formula; space group; system; functional; remark; result; experiment
scandium titanium carbide Sc3TiC2; Pmma; -; r2SCAN; -; total magnetic moment per atom 0.0 μB/atom; -
barium lanthanum oxide BaLa2O4; P3m1; -; r2SCAN+rVV10; -; total magnetic moment per atom 0.0 μB/atom; -
Ca3SiO; Pm-3m; face: (1 1 0); r2SCAN; -; γ_(110) for the most stable termination 0.87 J/m2; -
KSrIrTaO6; F-43m; -; r2SCAN; -; bulk modulus 204 GPa; -
hafnium zirconium mercury carbide Hf2Zr2Hg2C3; P-3m1; (0001) facet; r2SCAN; -; electron work function 4.2 eV; -
nickel monophosphide; Cmc2_1; -; r2SCAN; -; E_f -0.4 eV per atom; -
strontium zinc phosphide Sr2ZnP2; Cmc2_1; -; r2SCAN+rVV10; -; "G 29 GPa; elastic modulus (E) 74 GPa"; -
ZrSiTe; P4/nmm; -; PBEsol; -; V/N 21 Å3/atom; volume = 21.66 Å³/atom (295 K, diffraction)
platinum germanide Pt3Ge; C2/m; (110) facet, slab: large; r2SCAN; -; "r²SCAN ΔE_ads(O) 1.27 eV; energy of adsorption of OH (r²SCAN meta-GGA) 0.26 eV; r2SCAN adsorption energy of O relative to that of OH 1.00 eV"; -
TiSb(PO4)3(0001) surface; R-3; -; r2SCAN+U+rVV10; about 1.1 eV more on a face of like energy; "semilocal ionisation potential IP = E_vac − E_V 8.54 eV; semilocal EA 4.82 eV"; -
vanadium sulfide V5S9; P-1; -; r2SCAN; the magnetic order is undecided; total magnetic moment per atom 0.5 μB/atom; -
NiCuSb2; P-3m1; (20-21) surface, no spin; r2SCAN; -; specific surface energy 0.8 J/m2; -